Calculated properties

[MACE-MPA-0+D3(BJ) (machine-learned potential)] MgZnSn2O6 (space group R3): volume per atom = 11.5 Å³ per atom
[GGA-PBEsol] Lu2Si2O7 (space group C2/m), +2.4% uniaxial strain along [100]: volume per atom = 12.7 Å³ per atom; vs observed: unstrained Lu2Si2O7 (C2/m): volume = 12.51 Å³/atom (293 K, diffraction)
[MEAM (force field)] γ-TiAl (space group P4/mmm), at 3 GPa: volume per atom = 16.2 Å³ per atom
[GGA-PBE] Ba2BiNbO6 (space group P4/mmm): volume per atom = 16.4 Å³ per atom
[GFN1-xTB (tight binding)] Sn2Si3 (space group Imm2): volume per atom = 26.0 Å³ per atom
[GGA-PBE] CoCuAl (space group Pm), pressure: 2.5 GPa: volume per atom = 12.2 Å³ per atom
[GGA-PBEsol] In3AlN2Sb2 (space group Pmm2), -1.6% uniaxial strain parallel to [010]: volume per atom = 21.9 Å³ per atom
[PBE+U] Li2MnGaO4 (space group C2): volume per atom = 9.4 Å³ per atom